Computed values

formula  symmetry  system  theory  remark  result  lab value
monoclinic Hf$_2$NbC$_2$  C2/c  N interstitial (N$_\text{i}$)  DFT-r2SCAN  -  binding energy of one added N atom 3.81 eV; volume that one added N atom takes up -2.0 Å³; change of the cell's net moment with one N atom added 0.00 μB  -
Ca2LaGeN  P4/mmm  -  r2SCAN+rVV10  -  density 4.44 g/cm³; energy above competing phases -26 meV/atom; cohesive energy 4.61 eV/atom; states at Fermi level 0.02 per eV per atom  -
rhombohedral Sc$_8$Ti$_9$TaB$_{36}$(01$\bar{1}$2) surface  R$\bar{3}$m  -  DFT-r2SCAN  -  surface energy 2.88 J/m2  -
orthorhombic Ti$_5$Nb$_5$Ge$_6$(100) surface  Amm2  -  DFT-r2SCAN  on the first side of (100), N next to Nb, H to Nb and Ti  energy of NH3's fragments side by side in r2SCAN -2.72 eV  -
Y5In2O2  Imma  -  DFT-r2SCAN  -  bulk modulus 74 GPa  -
tetragonal NaAgGa$_2$O$_4$  I$\bar{4}$  -  DFT-r2SCAN  -  net moment 0.00 μB/atom  -
trigonal Mg$_2$CdO$_3$  P$\bar{3}$m1  -  a search for surface states (r2SCAN)  -  theoretical reach of empty surface states into the gap 0.20 eV; theoretical reach of filled surface states into the gap 0.00 eV; theoretical part of the gap that surface states fill 0.20 eV  -
monoclinic GeSiS$_3$  P2$_1$/c  -  DFT-r2SCAN  -  density 2.65 g/cm³; energy above competing phases 32 meV/atom; cohesive energy 4.03 eV/atom  -
clinoenstatite-type MgGeO$_3$  -  -  r2SCAN+U, scaled to measurement  -  energy of Mn²⁺'s emission from r2SCAN+U 1.83 eV  -
tetragonal TiNb$_7$(100) surface  I4/mmm  -  DFT-r2SCAN  -  surface energy 2.17 J/m2  -
orthorhombic Nd$_2$FeCo$_{17}$Si$_8$  Fmmm  -  DFT-r2SCAN  4f moments left out  net moment 0.82 μB/atom  -
tetragonal CuCd$_2$GaTe$_4$(110) surface  I$\bar{4}$2m  -  DFT-r2SCAN  -  surface energy 0.30 J/m2  -
orthorhombic GeSi$_7$O$_{16}$  Immm  -  DFT-HSE06  -  theoretical band gap with spin-orbit coupling 6.70 eV  -
tetragonal Pd$_5$InSi(112) surface  P4/mmm  sites: 1  RPA, on RPBE's structures  -  adsorption energy of H in the RPA -0.46 eV; adsorption energy of S in the RPA -1.01 eV; adsorption energy of H less that of S in the RPA 0.55 eV  -
hexagonal BaPdZn  P6$_3$/mmc  -  DFT (LDA)  -  volume 24.4 Å³/atom  -
orthorhombic InSbSe  Pnma  -  r2SCAN+rVV10  -  shear modulus 18 GPa; Young's modulus 45 GPa  -
Bi2OS2  P4/nmm  -  DFT-HSE06  -  theoretical least direct gap 1.31 eV  band gap = 0.99 eV (tetragonal layered, CeOBiS2 type, powder, diffuse reflectance)
chalcopyrite BeSiAs$_2$  -  -  r2SCAN+rVV10  -  theoretical band gap 1.27 eV  -
orthorhombic Ba$_3$In$_2$Sb$_4$  Pnnm  -  r2SCAN+rVV10  -  energy of formation -0.93 eV/atom  -
triclinic In$_2$O(PO$_4$)  P$\bar{1}$  -  DFT-HSE06  -  theoretical least direct gap 3.72 eV; theoretical band gap with spin-orbit coupling 3.45 eV  -
cubic LuB$_{12}$(311) surface  Fm$\bar{3}$m  -  r2SCAN+rVV10  -  surface energy 3.28 J/m2  -
triclinic RbC$_4$O$_4$N$_3$H$_2$  P$\bar{1}$  -  DFT-r2SCAN  -  net moment 0.00 μB/atom  -
hexagonal ZrNiSn  P6$_3$mc  -  DFT-r2SCAN  -  density 8.05 g/cm³; energy above competing phases 111 meV/atom; cohesive energy 5.18 eV/atom; states at Fermi level 0.17 per eV per atom  ZrNiSn (MgAgAs type, F-43m): density = 7.81 g/cm³ (X-ray density, X-ray powder diffraction)
Ca2Ir2O7  Fd-3m  -  r2SCAN+rVV10  -  energy of formation -1.84 eV/atom  -